First-principles data

FeB2 in P6/mmm by SevenNet-l3i5 (machine-learned potential) -> cell volume per atom 7.2 Å3/atom [measured: volume 8.12 Å³/atom (diffraction)]
AgAu4In in C2/m by hybrid DFT (HSE06) -> cell volume per atom 18.2 Å3/atom
rock-salt strontium telluride by DFT-PBEsol -> cell volume per atom 36.2 Å3/atom
hcp Pt in P63/mmc by DFT-PBEsol -> cell volume per atom 15.1 Å3/atom [measured: Pt (Fm-3m): volume 15.09 Å³/atom (diffraction)]
Cs3MoNaO8W in P3m1, -0.5% isotropic strain within the (0001) plane by DFT-PBEsol -> cell volume per atom 20.0 Å3/atom
SrCuSb in P63/mmc by hybrid DFT (HSE06) -> cell volume per atom 26.3 Å3/atom
CuPd3 in I4/mmm by DFT (r2SCAN) -> cell volume per atom 14.2 Å3/atom
CdCu2S2Se2Sn in Fmm2 by DFT (r2SCAN) -> cell volume per atom 22.8 Å3/atom
C2Ta3Ti in P3m1 by DFT-PBEsol -> cell volume per atom 13.4 Å3/atom
HgNa2Se4Si in I-42m by vdW-DF3-opt2 -> cell volume per atom 28.3 Å3/atom
Ag2GaBTe3Se in P1 by DFT-PBEsol -> cell volume per atom 25.2 Å3/atom
AsPd2Te in P-6m2 by AM05 -> cell volume per atom 19.3 Å3/atom